Calculated properties

We ran rigid-ion Morse (force field) on MgMnO2 in P3m1 (remark: not the ground state) and found that its volume per atom is 13.0 Å³ per atom.

When Cu2KSe2 in I4/mmm is calculated with PET-OMat-S (machine-learned potential), the volume per atom is 21.9 Å³ per atom. In experiments on Cu2KSe2 (Fmmm), the volume is 21.91 Å³/atom (diffraction).

When zinc-blende SiGe in F-43m (+2% uniaxial strain along [111], other dimensions held) is calculated with PET-OMAD-S (machine-learned potential), the lowest Γ-point phonon frequency excluding acoustic modes (imaginary reported as negative) is 390.3 cm⁻¹.

We ran DFT (PBE) on In2AlP3 in I-4m2 and found that its hole conductivity effective mass (directional harmonic mean) is 0.203 m_e.